Compound & Space group & System & Functional & Remark & Result & observed \\
\hline
HfZrTiN$_{3}$ & P$\bar{3}$m1, #164 & ordered, space group P$\bar{3}$m1, 0% unlike pairs & r2SCAN & - & mean density of states in a window of roughly ±0.4 eV centred on E$_{F}$ 0.325 states/eV per atom & - \\
Hf$_{3}$WO$_{8}$ & C222, #21 & - & LAK & - & formation energy -3.31 eV/atom & - \\
Fe$_{6}$Co$_{5}$Ni & Cmmm, #65 & +2% (100) biaxial strain, out-of-plane dimension fixed & PBE & - & average distance from each atom to its closest neighbor 2.489 Å; minimum first-shell coordination distance d$_{min}$ of Ni 2.507 Å; first-shell Ni bond distance (max.) 2.507 Å & - \\
AgCuCoSn & Pmm2, #25 & - & PBEsol & - & first-shell Ag bond distance (max.) 2.962 Å & - \\
chalcopyrite CuGaSe2 & I-42d & at 4 GPa & PBEsol+U & - & volume 20.4 Å³ per atom & CuGaSe2 (I-42d) at ambient pressure: volume 21.76 Å³/atom (293 K, diffraction) \\
TaAsCl & - & 2D form, uniaxial Δa/a$_{0}$ = +3.2% at fixed transverse dimensions, with a the shortest lattice vector & AM05 & - & mean density of states in a window of roughly ±0.2 eV centred on E$_{F}$ 0.603 states/eV per atom & - \\
InGa$_{2}$AlO$_{6}$ & R3, #146 & - & PBEsol & - & cell parameter a 5.078 Å; c-axis lattice parameter 13.64 Å; density 6.169 g/cm³; average distance from each atom to its closest neighbor 1.936 Å; minimum first-shell coordination distance d$_{min}$ of In 2.085 Å; first-shell In bond distance (max.) 2.263 Å & - \\
CaCdC2O6 & R-3 & - & PBEsol & - & directional harmonic mean hole mass ⟨1/m$_{h}$*⟩⁻¹ 1.944 m0 & - \\
Sc3GaO6 & R3 & +2.4% uniaxial strain along [1-100] & LDA & doubtful & effective mass of electrons 1.87 m0 & - \\
LuNbO$_{4}$ (lutetium niobate) & Cmmm, #65 & - & SevenNet-l3i5 (machine-learned potential) & - & formation energy -3.02 eV/atom & - \\
Si & Ia-3 & - & RPBE & - & compression modulus 80 GPa & bulk modulus 117 GPa (Si-III (bc8), pressure derivative fixed at 5, compression) \\
TiSe (titanium monoselenide) & P6$_{3}$/mmc, #194 & - & vdW-DF-C09 & - & mean density of states in a window of roughly ±0.2 eV centred on E$_{F}$ 0.621 states/eV per atom & - \\